Calculated properties

Within r²SCAN, HfNbCoSi2 in C2/m (ε_biax = +3% in the (010) plane) is found to have a D(E) averaged from about 0.2 eV below to about 0.2 eV above EF of 0.569 states/eV per atom, an E(ε) − E(0) of 23.68 meV atom⁻¹ and an average in-plane stress (tensile positive) of 8.014 GPa.
Within vdW-DF2, WO2 in Fm-3m is found to have a D(E) averaged from about 0.2 eV below to about 0.2 eV above EF of 1.814 states/eV per atom, an avg. Fermi velocity vF of 1.648 10⁵ m/s, a G_Hill of 62.93 GPa, a Young's modulus (Voigt–Reuss–Hill average) of 174.7 GPa, a C11 of 323.7 GPa and a C12 of 228.7 GPa.
Within LDA, TiNi2Si3 in R3m (pressurized to 4.5 GPa) is found to have a D(E) averaged from about 0.2 eV below to about 0.2 eV above EF of 0.272 states/eV per atom.
Within MS-B86bl, WCo3Si5 in I-4m2 is found to have a D(E) averaged from about 0.2 eV below to about 0.2 eV above EF of 0.272 states/eV per atom.
FePt in Amm2 was studied in optPBE-vdW, where its D(E) averaged from about 0.2 eV below to about 0.2 eV above EF equals 0.857 states/eV per atom, its spin polarization near EF equals -61.62 % and its highest spin moment of any atom equals 2.907 μ_B. Experiment gives FePt (P4/mmm) an ordered moment of 2.8 μB (for Fe).
Pd3Ag2Bi in Cmmm (fixed Pd3Ag2Sn cell) was studied in revTPSS, where its D(E) averaged from about 0.2 eV below to about 0.2 eV above EF equals 0.450 states/eV per atom.
Within AM05+SOC, HfTi2Mo2N5 in R-3m is found to have a D(E) averaged from about 0.2 eV below to about 0.2 eV above EF of 0.538 states/eV per atom.
Hf2TaS5Te in Cm was studied in TM, where its D(E) averaged from about 0.2 eV below to about 0.2 eV above EF equals 0.336 states/eV per atom.
YHf4Co5 in P4/mmm was studied in PBEsol, where its D(E) averaged from about 0.2 eV below to about 0.2 eV above EF equals 0.972 states/eV per atom.
Pd3Sn in Fm-3m (fixed Li3Sn cell) was studied in HSE06, where its D(E) averaged from about 0.2 eV below to about 0.2 eV above EF equals 0.341 states/eV per atom and its avg. Fermi velocity vF equals 10.46 10⁵ m/s.
Within SOGGA, SrPdAs in P-6m2 (fixed BaPdAs cell) is found to have a D(E) averaged from about 0.2 eV below to about 0.2 eV above EF of 0.475 states/eV per atom and an avg. Fermi velocity vF of 6.073 10⁵ m/s.
Within TPSS, MgNbCu2 in Fm-3m is found to have a D(E) averaged from about 0.2 eV below to about 0.2 eV above EF of 0.547 states/eV per atom and an avg. Fermi velocity vF of 4.242 10⁵ m/s.
Within PBEsol, Co3Pt2Ni3 in R3m is found to have a D(E) averaged from about 0.2 eV below to about 0.2 eV above EF of 1.131 states/eV per atom, a spin polarization near EF of -69.47 % and a highest spin moment of any atom of 1.791 μ_B.
Mg2RuIn in P63/mmc was studied in LAK, where its D(E) averaged from about 0.2 eV below to about 0.2 eV above EF equals 0.490 states/eV per atom.
YbScRh2Te2 in P-4m2 (+1% biaxial strain in the (001) plane) was studied in MS2, where its D(E) averaged from about 0.2 eV below to about 0.2 eV above EF equals 0.571 states/eV per atom.
Pt2Cu2Zn in R-3m was studied in r²SCAN, where its D(E) averaged from about 0.2 eV below to about 0.2 eV above EF equals 0.409 states/eV per atom.
Within PBEsol, HfZrIr2Co2In2 in P-4m2 (-0.8% biaxial strain in the (001) plane) is found to have a D(E) averaged from about 0.2 eV below to about 0.2 eV above EF of 0.402 states/eV per atom, a spin polarization near EF of 54.66 %, a highest spin moment of any atom of 0.957 μ_B, a magnetocrystalline anisotropy per atom (positive favours an easy axis over an easy plane) of -0.059 meV atom⁻¹, a uniaxial magnetocrystalline anisotropy constant Ku (positive for easy axis) of -0.593 MJ/m³ and a μ_orb of the most magnetic element of 0.023 μ_B.
Within WC, UCo4Sn in F-43m (+1% uniaxial strain along [111]) is found to have a D(E) averaged from about 0.2 eV below to about 0.2 eV above EF of 1.261 states/eV per atom.
W2ReSSe5 in Cm (biaxially strained by +3% in the (001) plane, cell otherwise fixed) was studied in rev-vdW-DF2, where its D(E) averaged from about 0.2 eV below to about 0.2 eV above EF equals 0.534 states/eV per atom, its E(ε) − E(0) equals 18.97 meV atom⁻¹ and its average in-plane stress (tensile positive) equals 4.730 GPa.
YGe2 in I41/amd (on the lattice of YSi2) was studied in LDA, where its D(E) averaged from about 0.2 eV below to about 0.2 eV above EF equals 0.346 states/eV per atom.
monoclinic NbTe2 in C2/m (+2.25% uniaxial strain along [010]) was studied in SCAN, where its D(E) averaged from about 0.2 eV below to about 0.2 eV above EF equals 0.401 states/eV per atom.
Within LDA, MnPd2Zn in Fm-3m is found to have a D(E) averaged from about 0.2 eV below to about 0.2 eV above EF of 0.581 states/eV per atom, an avg. Fermi velocity vF of 4.703 10⁵ m/s, a spin polarization near EF of -41.28 % and a highest spin moment of any atom of 3.581 μ_B.
Au3Mg4 in I4/mmm (ε_biax = +1.2% in the (110) plane) was studied in rMS-RPBEl, where its D(E) averaged from about 0.2 eV below to about 0.2 eV above EF equals 0.311 states/eV per atom.
Within r2SCAN+D4, GaAl3N2As2 in Cm is found to have a D(E) averaged from about 0.2 eV below to about 0.2 eV above EF of 0.019 states/eV per atom.
Within r²SCAN, LuLiSn2 in P4/nmm (on the lattice of LuZnSn2) is found to have a D(E) averaged from about 0.2 eV below to about 0.2 eV above EF of 0.481 states/eV per atom.
HgSb2 in P-3m1 was studied in WC, where its D(E) averaged from about 0.2 eV below to about 0.2 eV above EF equals 0.376 states/eV per atom and its avg. Fermi velocity vF equals 9.769 10⁵ m/s.
Within HSE06, Ti2Fe2Ir2SnAl in P-4m2 (uniaxial strain ε = -1% along [110]) is found to have a D(E) averaged from about 0.2 eV below to about 0.2 eV above EF of 0.111 states/eV per atom, a spin polarization near EF of 94.55 %, a highest spin moment of any atom of 1.080 μ_B, an E(ε) − E(0) of 1.255 meV atom⁻¹ and a uniaxial stress (tension positive) of -2.913 GPa.
SrCaPt4Sb4 in P4mm was studied in rSCAN, where its D(E) averaged from about 0.2 eV below to about 0.2 eV above EF equals 0.482 states/eV per atom.
Within r²SCAN, ScRhSnAl4 in P4/mmm (ε_biax = +0.5% in the (100) plane) is found to have a D(E) averaged from about 0.2 eV below to about 0.2 eV above EF of 0.299 states/eV per atom, an E(ε) − E(0) of 0.687 meV atom⁻¹ and an average in-plane stress (tensile positive) of 1.166 GPa.
Co3Ge2S2 in R-3m was studied in PBEsol, where its D(E) averaged from about 0.2 eV below to about 0.2 eV above EF equals 0.631 states/eV per atom, its spin polarization near EF equals 13.61 % and its highest spin moment of any atom equals 0.150 μ_B.
Within LDA, ZrW2MoSi4 in C2/m is found to have a D(E) averaged from about 0.2 eV below to about 0.2 eV above EF of 0.546 states/eV per atom.
Ir5Pt in Cmmm was studied in r²SCAN, where its D(E) averaged from about 0.2 eV below to about 0.2 eV above EF equals 0.995 states/eV per atom.